Computed values

Experiment gives CoPd (phase not stated) at ambient pressure an ordered moment of 1.97 μB (for Co, neutron diffraction). We ran r2SCAN meta-GGA on CoPd (R-3m) (at 6 GPa) and found that its density of states within about 0.2 eV of the Fermi energy is 0.949 states/eV per atom, its Fermi velocity averaged over the Fermi surface is 4.041 10⁵ m/s, its spin polarization near the Fermi level is -73.80 % and its largest atomic spin magnetic moment is 2.091 μ_B.
When monoclinic ordered In₀.₄Ga₀.₆P (Cm, no. 8) is calculated with HSE06 hybrid DFT, the crystal density is 4.415 g cm⁻³, the average nearest-neighbor distance is 2.401 angstrom, the a-axis length is 13.18 angstrom, the lattice parameter b is 3.974 angstrom, the cell length c is 9.771 angstrom and the conventional unit-cell parameter β is 119.2 deg.
Experiment gives CuAlTe2 (I-42d) a band gap of 2.06 eV (approximate). When CuAlTe2 (Pm) is calculated with HSE06+D3(BJ), the calculated electronic band gap is 1.28 eV.
We ran DFT (PBEsol) on orthorhombic Hf₅CrMn₆ (Immm, no. 71) (remark: doubtful) and found that its volume is 14.6 Å3/atom.
We ran PBEsol0 on Al6AsN5 (P31m) and found that its calculated Eg^dir is 4.775 eV.
We ran AK13 on orthorhombic InWN₃ (Pmc2₁, no. 26) and found that its strong optical absorption onset E_onset at 10 μm⁻¹ is 2.267 eV, its optical reflectivity at a wavelength of 589 nm is 35.02 %, its index of refraction at 589 nm is 3.868, its extinction coefficient k at 589 nm is 0.340, its index of refraction at 193 nm is 2.241 and its extinction coefficient k at 193 nm is 1.621.
Experiment gives unstrained BaAuSn3 (I4mm) a volume of 27.75 Å³/atom (293 K, diffraction). When tetragonal BaAuSn₃ (I4mm, no. 107) ((001) plane strained biaxially by -3%) is calculated with r2SCAN meta-GGA, the volume is 27.7 Å3/atom.
We ran r2SCAN meta-GGA on rhombohedral FeBi₂PbO₆ (R3, no. 146) (R3 chemical order, 42% hetero-pairs) and found that its crystal density is 9.091 g cm⁻³ and its average nearest-neighbor distance is 2.110 angstrom.